Calculated properties

SrPt3Si2 in P6/mmm; PET-OMAD-S (machine-learned potential); arithmetic mean of the Voigt and Reuss shear moduli: 55.22 GPa; Young's modulus E in the Hill approximation: 147.0 GPa; elastic tensor component C11: 201.3 GPa; elastic tensor component C12: 87.22 GPa; elastic tensor component C13: 117.4 GPa; elastic tensor component C33: 296.9 GPa
LiH2N, neutral missing H atom in a sheet, periodic cell with 48 atoms; DFT-HSE06; electron affinity: 2.64 eV
boron nitride in P-6m2; DFT-HSE06; calculated width of the largest electronic gap close to EF: 5.679 eV; calculated occupied-unoccupied gap: 5.679 eV; vs experiment: optical gap = 6.04 eV (deep-UV cryogenic micro-photoluminescence of the exciton)
stannite Cu2ZnSiTe4 in I-42m, As dopant on a Si site, substitution level 1/4; SG4; substitution energy E_sub: 0.78 eV
LaZnSi in I4_1md, neutral interstitial H atom, periodic cell with 30 atoms; DFT-HSE06; average DOS within approximately ±0.4 eV of the Fermi level: 0.436 states/eV per atom
Ca4PdAu2Ag in R-3m, (11-20) surface, 12.6 Å film; DFT-HSE06; calculated bandgap energy: 0.00 eV
Nb6Mn5Ru in Immm, (001) surface, 19.4 Å film; DFT (LDA) (remark: doubtful: it includes the strain energy of another functional's geometry); surface formation energy: 2.90 J m-2
Pd4Au4Bi in I4/mmm; DFT-PBEsol; lowest zone-center optical phonon frequency (negative if imaginary): 66.14 cm^-1
BaSr2Ca3 in P4/mmm; DFT-HSE06; calculated bandgap energy: 0.00 eV
hexagonal InGaO3 in P63/mmc, Ni substituting for Ga, 1 in 8; M11 (remark: doubtful); calculated width of the largest electronic gap close to EF: 2.683 eV; vs experiment: undoped InGaO3 (β-Ga2O3 type, C2/m): band gap = 3.3 eV (approximate)
ScZr4In in C2/m, Hf dopant on a Sc site, substitution level 1/6; DFT-r2SCAN; substitution energy E_sub: 0.42 eV
L12 Fe3Ga in Pm-3m, (311) facet, film thickness 5.4 Å; DFT-r2SCAN; net magnetic moment μ: 2.00 Bohr magnetons per atom
In2Al3As4Sb in I-4m2, neutral interstitial Li atom, 30-atom supercell, referenced to the pure elements; OFR2 (remark: doubtful: it includes the strain energy of another functional's geometry); formation enthalpy: 0.31 eV
Sn2SSe2Te in Imm2, (110) facet, film thickness 10.9 Å; N12; calculated bandgap energy: 0.00 eV
Mg3Nb6O11 in P-3m1, Al dopant on a Mg site (6-fold site), substitution level 1/6; vdW-DF2; calculated occupied-unoccupied gap: 0.000 eV
Ti5Co3Al2 in P4/mmm, (110) facet, film thickness 6.1 Å; DFT-PBEsol; mean distance to the closest neighbouring atom: 2.536 Å; separation of the film's two opposite outermost atomic planes: 4.403 Å; shortest nearest-neighbor distance: 2.353 Å
V2Sn2S5Se3 in Pm; rVV10; average DOS within approximately ±0.4 eV of the Fermi level: 0.543 states/eV per atom; spin polarisation near the Fermi level: 43.91 %; highest spin moment of any atom: 0.877 Bohr magnetons
D019 Ti3In in P6_3/mmc, Mo dopant on a Ti site, substitution level 1/18; r²SCAN+SOC; average DOS within approximately ±0.4 eV of the Fermi level: 1.109 states/eV per atom
Y2RuNi3Si4 in P-4m2; DFT-r2SCAN; average DOS within approximately ±0.4 eV of the Fermi level: 0.366 states/eV per atom
MnAl2 in Fddd, Si dopant on an Al site, with 6.25% silicon; HISS (remark: doubtful: the cells may differ in a second way, such as a distortion that only some of them made, so their differences needn't come from the stated change); average DOS within approximately ±0.4 eV of the Fermi level: 0.403 states/eV per atom; spin polarisation near the Fermi level: -26.48 %; total spin magnetic moment of the cell: 30.5 Bohr magnetons; highest spin moment of any atom: 4.226 Bohr magnetons
Mg3Cd3S4Te2 in Cm, In dopant on a Mg site (site 1 of 3), substitution level 1/9; DFT-r2SCAN; a-axis length: 15.72 Å; unit-cell edge length b: 4.288 Å; lattice constant c: 10.16 Å; average of the 4 shortest interatomic distances from the doping site: 2.745 Å; atomic volume change ΔΩ/Ω0: 1.418 %
RbKN4 in C2/m; DFT-r2SCAN; V/N: 19.5 Å³/atom
Ga2BAs3 in I-4m2; DFT-r2SCAN; a-axis length: 3.774 Å; lattice constant c: 16.44 Å; density: 5.318 g cm⁻³; mean distance to the closest neighbouring atom: 2.299 Å; shortest nearest-neighbor distance: 2.200 Å
ZrW2 in P63/mmc; HISS; V/N: 18.4 Å³/atom; vs experiment: ZrW2 (Fd-3m): volume = 18.36 Å³/atom (diffraction)
monoclinic terbium niobate; DFT-HSE06; highest spin moment of any atom: 5.918 Bohr magnetons
ScZr3Co8 in R3m; MS-PBEl; average DOS within approximately ±0.4 eV of the Fermi level: 1.206 states/eV per atom
Sc3GeTe2 in C2/c; DFT-HSE06; average DOS within approximately ±0.4 eV of the Fermi level: 0.324 states/eV per atom
Au2GeSb in R-3m; DFT-r2SCAN; calculated bandgap energy: 0.00 eV
MgMnPd14 in P4/mmm, neutral missing Pd atom (site 2 of 5), periodic cell with 32 atoms; DFT-r2SCAN; average DOS within approximately ±0.4 eV of the Fermi level: 0.985 states/eV per atom; spin polarisation near the Fermi level: -15.90 %; total spin magnetic moment of the cell: 15.19 Bohr magnetons; highest spin moment of any atom: 4.278 Bohr magnetons
In4N2PSb in Amm2, S dopant on a Sb site, substitution level 1/4; BLYP; average DOS within approximately ±0.4 eV of the Fermi level: 0.165 states/eV per atom
Ti3Mo13 in Amm2, vanadium dopant on a Mo site (site 6 of 7), substitution level 1/26; DFT-HSE06; substitution energy E_sub: -0.01 eV
La5Cu2Bi in I4/mcm, Y substituting for La (12-fold site), 1 in 20; DFT-PBEsol (remark: doubtful: the cells may differ in a second way, such as a distortion that only some of them made, so their differences needn't come from the stated change); average DOS within approximately ±0.4 eV of the Fermi level: 1.187 states/eV per atom